Formula, Symmetry, System, Method, Remark, Result, observed
aluminum gallium nitride AlGa₃N₄, "P3m1, no. 156", "neutral V_Al, 32-atom supercell", DFT-PBEsol, "doubtful: the moment doesn't fit the electron count, so bands are partly filled on this k-mesh", total spin moment per cell 2.832 Bohr magnetons; highest spin moment of any atom 0.483 Bohr magnetons, -
boron nitride, "P-6m2, no. 187", "neutral V_N (site 2 of 2), 36-atom supercell", HSE06@PBE, -, calculated largest energy gap near the Fermi level 3.449 eV; calculated energy gap between occupied and unoccupied states 0.805 eV; total spin moment per cell 0.998 Bohr magnetons; highest spin moment of any atom 0.043 Bohr magnetons, undoped BN (P-6m2): optical gap = 6.04 eV (deep-UV cryogenic micro-photoluminescence of the exciton)
titanium vanadium oxide TiVO₄, "Pc, no. 7", -, DFT (r2SCAN), doubtful: it includes the strain energy of another functional's geometry, E_f -2.9 eV/atom, -
rubidium gold oxide RbAuO, "I4/mmm, no. 139", "(110) facet, t_film = 7.0 Å", HSE06@PBE, -, conduction band minimum below the vacuum level 1.5 eV, -
Rb₂CdI₃Cl, "Immm, no. 71", -, DFT-PBE, doubtful: the cell and its end members may not have kept one structure, Rb₂CdCl₄–Rb₂CdI₄ mixing energy (I4/mmm endmembers as reference) 0.604 meV per atom, -
pyrite-type silicon diphosphide(001), -, t_film = 11.4 Å, optB86b-vdW, -, DOS within ~0.2 eV of EF 0.092 states/eV per atom, -
hexagonal close-packed zirconium(10-11), -, t_film = 4.9 Å, DFT-PBE, "doubtful: the cells may differ in a second way, such as a distortion that only some of them made, so their differences needn't come from the stated change", mean nearest-neighbor separation 2.878 Å; film thickness t from the outermost nuclear positions 2.171 Å; shortest interatomic distance 2.878 Å, -
calcium hafnium silicide CaHfSi₂, "Amm2, no. 38", "(010) facet, t_film = 4.0 Å", MACE-MPA-0 (machine-learned potential), -, γ_surf 1.3 J m-2, -
tungsten cobalt boride W₂CoB₂, "Immm, no. 71", "(100) facet, t_film = 4.7 Å", DFT-PBEsol, -, work function 4.7 eV, -
kyanite (Al₂SiO₅), -, "neutral V_O (site 5 of 10), 32 atoms per supercell, pure elements as reference", DFT (r2SCAN), doubtful, ΔEf 7.5 eV, -
W₃Ge₂Si₄(010), "C2/m, no. 12", t_film = 4.6 Å, SCAN, doubtful: it includes the strain energy of another functional's geometry, γ_surf 2.2 J m-2, -
silicon carbide, "R-3m, no. 166", "As_Si, 1/14 substitution", r²SCAN+D3(BJ), doubtful: it includes the strain energy of another functional's geometry, energy of substitution 1.9 eV, -
TiCoNiSi6, P3m1, "Ge substituting for Si (next to 3 Co, 6 Si and 1 Ti), 1 in 24", PET-MAD-S 1.6 (machine-learned potential), -, energy of substitution 0.6 eV, -
intermetallic Zr₃Cd(111), "Pm-3m, no. 221", t_film = 10.1 Å, PET-OMat-S (machine-learned potential), -, γ_surf 1.4 J m-2, -
HfTa2Nb2C5, Cm, "neutral C vacancy (site 5 of 5), 30-atom cell, from the pure elements", DFT (r2SCAN), -, ΔEf 0.9 eV, -
ReGe2, C2/m, "(100) surface, 4.0 Å film", DFT (r2SCAN), -, work function 4.6 eV, -